| Compound | Space group | System | Functional | Remark | Result | experiment |
|---|---|---|---|---|---|---|
| AlGaPAs | I-4m2 | - | r²SCAN | - | volume 17.5 Å³/atom | - |
| Mg2RhSn | P63/mmc | Ni_Rh, 1 in 8 | HSE | - | substitution energy 1.02 eV | - |
| Y4CTe2 | C2/m | (0 0 1) face, 7.3 Å film | r²SCAN+SOC | doubtful: the average over energy may be far from the value at the Fermi level itself, and can even change the other way | density of states within about 0.2 eV of the Fermi level 0.616 states/eV per atom | - |
| AgAuAl2O4 | P-6m2 | (11-20) face, 5.8 Å film | HSE12s | - | calculated smallest direct gap 1.825 eV | - |
| r-BN | R3m | neutral B interstitial, 50-atom cell, B-rich | HSE | doubtful: it includes the strain energy of another functional's geometry | formation energy 7.09 eV | - |
| UTcC2 | Pnma | (001) surface, 16.4 Å film | optPBE-vdW | - | work function 4.82 eV | - |
| TiNb2Ge6 | C222 | Sn substituting for Ge (next to 5 Ge, 2 Nb and 3 Ti), 1 in 24 | HISS | - | density of states within about 0.4 eV of the Fermi level 0.241 states/eV per atom | - |
| Sc14HfTi | Amm2 | - | optB88-vdW | - | density of states within about 0.4 eV of the Fermi level 1.677 states/eV per atom | - |
| filled skutterudite PrRu4As12 | - | Mn_Ru, 1 in 8 | GGA-PBEsol | - | lattice constant a 8.484 Å; mean distance from the doped site to its 6 nearest neighbours 2.417 Å; change in volume per atom 0.156 % | - |
| NiGaO3 | R-3 | (1 0 0) face, 8.2 Å film | GGA-PBEsol | - | mean distance to the nearest neighbour 1.831 Å; distance between the film's outermost nuclei 7.966 Å; shortest distance between two atoms 1.762 Å | - |
| VRh | Cmmm | - | GGA-PBEsol | - | volume 13.2 Å³/atom | VRh (P4/mmm): volume = 13.58 Å³/atom (diffraction) |
| NiAs-type AlAs | P63/mmc | Na substituting for Al, 1 in 18 | r²SCAN+D3(BJ)-ATM | - | substitution energy 0.95 eV | - |
| Hf2NiGeSi | C2/m | (0 1 0) face, 7.7 Å film | HISS | - | calculated band gap 0.00 eV | - |
| RuIrO4 | Cmmm | (0 1 0) face, 12.6 Å film | vdW-DF2 | doubtful: it includes the strain energy of another functional's geometry | surface energy 1.37 J/m2 | - |
| Nb8AsP7 | P1 | neutral P vacancy (site 1 of 4), 32-atom cell | rev-vdW-DF2 | - | calculated gap between filled and empty levels 0.000 eV | - |
| Ta3W5 | Im-3m | - | r²SCAN+D3(BJ)-ATM+SOC | - | volume 16.4 Å³/atom | - |